Calculated properties

Within Tersoff (force field), SiGe (space group Cm) is found to have an atomic volume of 21.3 A^3/atom.
Within GGA-PBE, SiGe$_5$N$_8$ (space group I$\bar{4}$) (-1% equibiaxial strain in (001)) is found to have an E$_{strained}$ − E$_{unstrained}$ of 1.939 meV per atom and a half-trace of the in-plane stress tensor (compression negative) of -2.609 GPa.
Within GGA-PBE, Ag$_3$PS$_4$ (space group I$\bar{4}$2m) is found to have an average electron effective mass of 0.19 m_e.
Ag$_3$CsO$_2$ (space group P$\bar{3}$m1) (+1.6% equibiaxial strain in (0001)) was studied in GGA-PBE, where its calculated band gap equals 1.38 eV.
NiCo$_2$Fe (space group P4mm) was studied in r2SCAN meta-GGA (remark: doubtful: it includes the strain energy of another functional's geometry), where its E$_{form}$ equals -0.04 eV/atom.
Within GGA-PBEsol, PtPdSi (space group Pm) (+1.5% biaxial strain in the (001) plane) is found to have a largest Pt–ligand distance in the first coordination shell of 2.928 Å and a lattice strain Δd/d$_0$ of the (001) planes of -2.002 %.
Within SevenNet-0 (machine-learned potential), In$_2$GaBN$_4$ (space group Pm) is found to have an atomic volume of 12.1 A^3/atom.
TaNbO5 (space group Pmc21) (+0.75% uniaxial strain along [010]) was studied in GGA-PBE (remark: doubtful), where its average electron effective mass equals 0.75 m_e.
Al$_2$In$_2$Ca (space group Imm2) was studied in SevenNet-l3i5 (machine-learned potential) (remark: without LO-TO splitting), where its highest phonon wavenumber at q = 0 (without LO–TO splitting) equals 291 cm^-1.
Rh6B2Sn5 (space group P-62m) (-0.8% uniaxial strain along [11-20]) was studied in SevenNet-l3i5 (machine-learned potential), where its E$_{strained}$ − E$_{unstrained}$ equals 0.356 meV per atom and its tension-positive uniaxial stress equals -0.858 GPa.
Within GGA-PBE, In$_2$Ag$_8$AuSb (space group Amm2) (+1.6% equibiaxial strain in (001)) is found to have a unit-cell edge length a of 4.253 Å, a lattice parameter b of 6.254 Å, a cell parameter along the c axis of 17.85 Å, a calculated density of 9.873 g/cm³, a ⟨d$_{NN}$⟩ of 2.890 Å and a minimum distance from Sb to its nearest neighbors of 2.889 Å.
Within GGA-PBE, AlN (space group F-43m) is found to have a static dielectric constant ε$_0$ of 8.7. Experimentally, AlN (F-43m) has a static permittivity of 8.07 (film, from the ellipsometric dielectric function).
Ga$_4$Cr (space group C2/m) (-1% equibiaxial strain in (001)) was studied in GGA-PBEsol, where its net magnetic moment μ equals 0.00 μ_B/atom.
GaZn$_3$ (space group Immm) (+1% equibiaxial strain in (001)) was studied in GGA-PBE, where its atomic volume equals 16.7 A^3/atom.
Within PBEsol+D3(BJ), PbCsI$_2$Br (space group Pmmm) (relaxed from Pmmm) is found to have a calculated band gap of 2.07 eV.
Within r²SCAN+D3(BJ)-ATM, MgSnO2 (space group P4/nmm) is found to have an E$_{form}$ of -1.97 eV/atom.
Within GGA-PBE, Mn$_4$SiGe$_3$ (space group R3) (+3% (11$\bar{2}$0) biaxial strain, out-of-plane dimension fixed) is found to have a density of states N(E) averaged over approximately E$_F$ ± 0.2 eV of 0.462 states/eV per atom, a spin polarization near E$_F$ of -31.38 %, a maximum local spin moment of 2.188 μ_B, an E$_{strained}$ − E$_{unstrained}$ of 22.14 meV per atom and a half-trace of the in-plane stress tensor (compression negative) of 8.726 GPa.
lime (CaO) (at p = 6 GPa) was studied in PBE+D3(BJ) (remark: without LO-TO splitting), where its highest phonon wavenumber at q = 0 (without LO–TO splitting) equals 322 cm^-1. In the lab, CaO (Fm-3m) at ambient pressure shows a highest zone-centre phonon of 311 cm⁻¹.
Cs$_2$Mg$_2$SbBi (space group P4mm) was studied in PBEsol+D3, where its hole conductivity effective mass (directional harmonic mean) equals 0.445 m_e.
TiSiO4 (space group I41md) was studied in AM05, where its average electron effective mass equals 1.91 m_e.
CdGe$_2$HfO$_5$ (space group P3m1) was studied in rVV10, where its atomic volume equals 15.1 A^3/atom.
SnGeSi$_6$ (space group Amm2) (-1.6% strain applied along the [010] axis) was studied in r2SCAN meta-GGA, where its unit-cell edge length a equals 3.963 Å, its lattice parameter b equals 7.805 Å, its cell parameter along the c axis equals 11.30 Å, its calculated density equals 3.421 g/cm³, its ⟨d$_{NN}$⟩ equals 2.384 Å and its minimum distance from Sn to its nearest neighbors equals 2.513 Å.
α-Zr (space group P63/mmc) was studied in RPBE, where its density of states N(E) averaged over approximately E$_F$ ± 0.2 eV equals 1.023 states/eV per atom and its mean Fermi speed equals 3.262 10⁵ m/s.
Within GGA-PBEsol, L10 FeNi (space group P4/mmm) (-1.5% equibiaxial strain in (001)) is found to have an atomic volume of 10.6 A^3/atom. When unstrained FeNi (P4/mmm) is measured, the volume is 11.49 Å³/atom (diffraction).